compound  symmetry  system  observed  theory  remark  formation energy [eV/atom]
lead monoxide  P6₃mc  2D sheet, layer count 1  -  hybrid DFT (HSE06)  doubtful: it includes the strain energy of another functional's geometry  -0.97
ZrW₂  P6₃/mmc  -  -  DFT-PBEsol  -  -0.11
Sc₄MnCrCo₆  C2/m  -  -  DFT (r2SCAN)  doubtful: it includes the strain energy of another functional's geometry  -0.17
FrOsF6  R-3  -  -  DFT-PBEsol  -  -2.16
TaNb2C3  P4/nmm  -  -  r2SCAN+SOC  -  -0.71
Cu₄Sb₄Se₃STe₄  Pm  -  -  MACE-MPA-0+D3(BJ) (machine-learned potential)  -  -0.11
Y₂Ga₃Al₃  R-3m  -  -  hybrid DFT (HSE06)  doubtful: it includes the strain energy of another functional's geometry  -0.53
SrZn₂F₆  C2/m  -  -  r2SCAN+SOC  -  -3.11
In₃GaSe₃S  Pmc2₁  2D sheet, layer count 1  -  r2SCAN+D4  -  -0.64
BeAg₂SnS₄  I-4  -  -  DFT (r2SCAN)  -  -0.55
W2Mo  I4/mmm  -  -  hybrid DFT (HSE06)  doubtful: it includes the strain energy of another functional's geometry  0.00
HfTa2Co4Ge2Si2  Immm  -  -  DFT-PBEsol  -  -0.66
AlGaSbAs  Cmmm  -  -  DFT (LDA)  doubtful: it includes the strain energy of another functional's geometry  -0.15
La₂Pd₂In  P4/mbm  -  -  DFT (r2SCAN)  -  -0.90
Hf₄PdCu  P4/mmm  -  -  DFT-PBEsol  -  -0.33
Ag₄Al₃GaS₈  C2  -  -  DFT (r2SCAN)  -  -0.85
Ag12InAu3  Im-3m  -  -  DFT (r2SCAN)  -  -0.06
Tl2LiAgIBrCl2  Pmm2  -  -  vdW-DF-C09  -  -1.15
La₃LuO₆  Cm  -  -  r2SCAN+D4  -  -3.74
Zr₃O  R-3c  -  -  DFT (r2SCAN)  -  -1.55
USbTe  P4/nmm  -  -  DFT-PBEsol  -  -0.46
Pt8Ag3PdGe4  Cm  -  -  hybrid DFT (HSE06)  -  -0.32
MnPt₄Fe₅  P4/m  -  -  PET-OMat-S (machine-learned potential)  -  -0.16
HfPtSi₂  Pmn2₁  -  -  PET-OMat-S (machine-learned potential)  -  -0.62
Cd5SSe4  I-4m2  -  -  r2SCAN+rVV10  -  -0.74
Mn₃BeSe₄  P-43m  -  -  SevenNet-l3i5 (machine-learned potential)  not the ground state  -0.48
SiS2  P21/c  -  SiS2 (Ibam): formation enthalpy = -250 kJ/mol (298 K, thermochemical tables)  PET-MAD-S 1.6+D3(BJ) (machine-learned potential)  -  -0.84
WSnS₃Se  Imm2  -  -  DFT-PBEsol  -  -0.46
ScCuSSe  C2/m  -  -  DFT (r2SCAN)  -  -1.41
Nb2In5  P4/mbm  -  -  r2SCAN+D3(BJ)  -  -0.14
Al₄TeS₃  Pm-3m  -  -  r2SCAN-L  -  -0.38
Al₅GaN₂As₄  Cm  -  -  vdW-DF  doubtful: it includes the strain energy of another functional's geometry  -0.49